When N-site O (site 4 of 4) in AlIn5N6 in R3 (16.7% O doping) is calculated with DFT (r2SCAN), the calculated largest energy gap near the Fermi level is 0.240 eV and the calculated energy separation between the highest filled and lowest empty states is 0.000 eV.
We ran vdW-DF-cx on W3Ti in Fm-3m (remark: doubtful: it includes the strain energy of another functional's geometry) and found that its mixing energy relative to W and Ti in the Im-3m structure is -106.6 meV/atom.
When a 2D sheet of WTe2 in Pmn21 (1-layer-thick film) is calculated with PBE+D3(BJ), the mean nearest-neighbor separation is 2.743 Å, the height difference Δz between the highest and lowest atoms is 4.189 Å, the a-axis lattice constant is 3.441 Å and the length of lattice vector b is 6.256 Å.
We ran HSE06@PBE on ZnCdS2(11-20) in P3m1 (7.9 Å thick) and found that its calculated Eg is 3.16 eV.
We ran rigid-ion Morse (force field) on Ti4CaSrBa2O12 in I4/mmm and found that its ΘD (elastic) is 592.2 K.
We ran MACE-MPA-0 (machine-learned potential) on WMoB2 in I-4m2 and found that its G_VRH is 208.2 GPa, its isotropic Young's modulus in the Voigt–Reuss–Hill (VRH) scheme is 535.5 GPa, its elastic stiffness constant C11 is 657.4 GPa, its elastic stiffness constant C12 is 289.6 GPa, its elastic stiffness constant C13 is 317.2 GPa and its elastic stiffness constant C33 is 594.2 GPa.
We ran DFT-PBEsol on TiZrSr2O6(100) in I4/m (8.4 Å thick) and found that its calculated Eg is 2.93 eV.
We ran DFT-PBEsol on PdKCsF6 in F-43m and found that its average high-frequency dielectric constant is 2.345, its orientationally averaged refractive index in the long-wavelength limit is 1.531 and its refractive index difference ne − no is 0.000.
When Ni-site Al in ε-FeSi-type NiSi (25% Al doping) is calculated with SCAN, the electronic density of states near the Fermi level (within about 0.4 eV) is 0.373 states/eV per atom.
Measurements on SiO2 (P42/mnm) find a volume of 7.76 Å³/atom (diffraction). When stishovite (SiO2) in P42/mnm is calculated with DFT (LDA), the volume is 7.7 A^3/atom.
As measured, Ga3Zr (I4/mmm) has a volume of 17.21 Å³/atom (diffraction). We ran DFT-PBE on Ga3Zr in I4/mmm and found that its volume is 17.8 A^3/atom.
We ran DFT-PBE on Zr2HgCdS6 in R32 (remark: doubtful: the cell and its end members may not have kept one structure) and found that its HgZrS3–CdZrS3 mixing energy (R-3c endmembers as reference) is 0.205 meV/atom.
We ran DFT-PBEsol on CaCO in I4mm and found that its volume is 13.2 A^3/atom.
We ran HSE06@PBE on Bi2Sb2SeTe5 in C2/m and found that its calculated Eg^dir is 0.407 eV.
When Si3CGe2(100) in I-4m2 (5.4 Å thick) is calculated with rev-vdW-DF2, the WF is 5.15 eV.
Measurements on Ta2O5 (phase not stated) find a band gap of 4.2 eV (300 K). We ran DFT-PBE on Ta2O5 in Pbam and found that its calculated Eg is 2.95 eV.
When Sb2SeSI2 in Pmc21 is calculated with TPSS (remark: doubtful: it includes the strain energy of another functional's geometry), the SbSeI–SbSI mixing energy (Pnma endmembers as reference) is 3.577 meV/atom.
We ran DFT (r2SCAN) on chalcopyrite MgSiP2(110) in I-42d (16.2 Å thick) and found that its ionization potential is 5.63 eV.
We ran HSEsol on YLaO3 in P-3m1 and found that its calculated largest energy gap near the Fermi level is 5.416 eV and its calculated energy separation between the highest filled and lowest empty states is 5.416 eV.
When Si12CN15 in P3 is calculated with DFT-PBEsol, the maximum local spin moment is 0.355 μB.
In experiments on TiO2 (rutile, P42/mnm), the electron affinity is 4 eV. When TiO2(010) in Pnma (5.5 Å thick) is calculated with hybrid DFT (HSE06), the EA is 3.74 eV.
When Pd2Ba2LiNaH6 in P-3m1 is calculated with WC, the calculated Eg is 1.24 eV.
Experiment gives unstrained HfO2 (P21/c) a band gap of 5.9 eV. When HfO2 in P42/nmc (biaxially strained by -2% in the (001) plane) is calculated with DFT-PBE, the calculated largest energy gap near the Fermi level is 4.694 eV and the calculated energy separation between the highest filled and lowest empty states is 4.694 eV.
When a 2D sheet of B4N3P in R-3m (thickness of 5 layers) is calculated with r2SCAN+D3(BJ), the cleavage energy Ecl is 0.32 J/m^2.